crystal & space group & case & method & volume [Å^3/atom] & experiment \\
\hline
Zr3Ti4N7 & Immm & -1% biaxial strain in the (100) plane & PBE & 10.6 & - \\
antiperovskite Sc₃TlC & - & - & SCAN & 18.5 & - \\
GdInN2 & R-3m & +2% biaxial strain in the (0001) plane & PBE & 14.6 & - \\
NbVO₅ & No. 8 & -1.5% (001) biaxial strain & PET-OMAD-S (machine-learned potential) & 12.8 & - \\
Ga₅Al₃N₈ & No. 8 & - & MACE-MPA-0 (machine-learned potential) & 11.3 & - \\
Pb₃ZrO₅ & No. 140 & - & PBEsol & 16.1 & - \\
Rb₂Sn₂H₅Br & No. 123 & pressurized to 1 GPa & r2SCAN & 20.7 & - \\
LiCu3Si2 & P-3m1 & - & PET-MAD-S 1.6 (machine-learned potential) & 14.2 & - \\
GeSi₃O₈ & No. 143 & -1.2% (0001) biaxial strain & AM05 & 15.5 & - \\
GaAlO₃ & No. 148 & +0.75% (0001) biaxial strain & MACE-MPA-0 (machine-learned potential) & 9.4 & - \\
SnGe & No. 186 & uniaxial [11-20] strain of -1.6% & PBE & 29.7 & - \\
RuAl₂ & No. 123 & - & MS2 & 16.7 & - \\
bridgmanite (MgSiO₃) & No. 62 & - & rigid-ion Morse (force field) & 8.7 & volume = 8.13 Å³/atom (diffraction) \\
zinc-blende AlP & F-43m & - & PBE+D3 & 20.6 & - \\
orthorhombic perovskite ScAlO₃ & - & - & PET-MAD-S 1.6 (machine-learned potential) & 9.3 & volume = 9.30 Å³/atom (283 K, diffraction) \\
AgCuPdSn & No. 160 & - & PET-OMAD-S (machine-learned potential) & 15.9 & - \\
AlW₇ & No. 65 & - & MACE-MPA-0 (machine-learned potential) & 15.8 & - \\
CoNi₂Si₆ & No. 71 & -1.5% (001) biaxial strain & LDA & 12.3 & - \\
WMo₃N₄ & No. 186 & +2% (0001) biaxial strain & PBEsol & 10.1 & - \\
ZrSnO₄ & No. 65 & -1% (010) biaxial strain & rigid-ion Morse (force field) & 12.2 & - \\
cementite-type Pd₃P & - & - & r2SCAN & 14.7 & volume = 14.35 Å³/atom (diffraction) \\
Pb2B2O5 & P-1 & - & PBE & 15.0 & - \\
Tl₃AsSe₂S & No. 8 & - & PBE & 31.1 & - \\
Cd₂AgZn & No. 225 & - & r2SCAN & 18.2 & - \\
tetragonal ZrO₂ & - & pressurized to 2.5 GPa & PBE & 11.4 & ZrO2 (P42/nmc) at ambient pressure: volume = 11.16 Å³/atom (diffraction) \\
TaReAl₁₀ & No. 149 & - & PET-OMat-S (machine-learned potential) & 15.6 & - \\
B4PN3 & P-43m & - & PBE & 7.4 & - \\
RuCu & No. 221 & - & PBEsol & 12.4 & - \\
PbHf₃C₂Ge₂ & No. 35 & - & PET-MAD-S 1.6 (machine-learned potential) & 21.4 & - \\
Cs₂TlBiBr₆ & No. 225 & - & PBE & 44.2 & - \\
delta-HfN & - & - & r2SCAN & 11.6 & volume = 11.53 Å³/atom (diffraction) \\
PtAs₂O₆ & No. 162 & - & PET-OMat-S (machine-learned potential) & 11.2 & - \\